Calculations on W₂MoSi₄Ge₂ (No. 5) (-1.2% isotropic strain within the (001) plane) with LAK yield a calculated Eg (direct) of 0.754 eV. Calculations on SnBi₂Te₄ (No. 119) with HSE06 yield a calculated band gap of 0.00 eV. Calculations on KNCO (No. 160) with PBEsol yield a lowest q = 0 optical phonon frequency ν_opt (minus sign if imaginary) of 115.9 cm⁻¹, a direction-averaged optical dielectric constant of 2.078, an orientationally averaged refractive index in the long-wavelength limit of 1.442 and a refractive index difference ne − no of 0.232. Calculations on SrSnO2 (P4mm) with rVV10 yield a formation energy per atom of -2.11 eV per atom. With optB88-vdW, we obtain for wurtzite AlSb (+1.5% isotropic strain within the (0001) plane) a volume per atom of 31.0 Å³/atom. In experiments on unstrained AlSb (F-43m), the volume is 28.86 Å³/atom (diffraction). With PBEsol, we obtain for Hg3Bi2 (Pn-3m) a formation energy per atom of 0.23 eV per atom. Calculations on 1T-PtSe₂ (No. 164) (-2% [11̄00] uniaxial strain) with optB88-vdW (remark: doubtful: it relaxed to a cell whose proportions differ from the given one's by over 8%; without LO-TO splitting) yield a top zone-centre optical mode of 218 cm⁻¹. With PET-MAD-S 1.6+D3(BJ) (machine-learned potential), we obtain for 2H-SiC (No. 186) (wurtzite starting geometry) a volume per atom of 10.3 Å³/atom. Experimentally, it has a volume of 10.34 Å³/atom (diffraction).